Q: What does HSE06 give for InAl2P3 (P3m1, no. 156)?
A: The computed direct band gap is 2.809 eV.

Task: estimate the GGA-PBEsol result for K2PdC2 (P-3m1, no. 164).
Answer: computed direct band gap 1.364 eV
As measured, it has a smallest direct gap of 2.55 eV (powder, diffuse reflectance).

Task: estimate the PBE0@PBE result for As3N5 (Imm2, no. 44).
Answer: computed direct band gap 3.605 eV

Q: What does LDA give for In2SeS (R3m, no. 160)?
A: The computed direct band gap is 0.463 eV.

Q: What does HSE06@PBE give for Pb2SbNbO6 (Amm2, no. 38)?
A: The computed direct band gap is 1.555 eV.

Q: What does GGA-PBE give for MgGeZn2O4 (Cm)?
A: The computed direct band gap is 1.940 eV.

Q: What does GGA-PBE give for rhombohedral BaTiO3?
A: The computed direct band gap is 3.070 eV.
When BaTiO3 (P4mm) is measured, the smallest direct gap is 3.05 eV (298 K, optical absorption).

Q: What does r²SCAN give for LaScBr4Cl2 (Pm, no. 6) (+1.5% uniaxial strain along [001], other dimensions held)?
A: The computed direct band gap is 2.792 eV.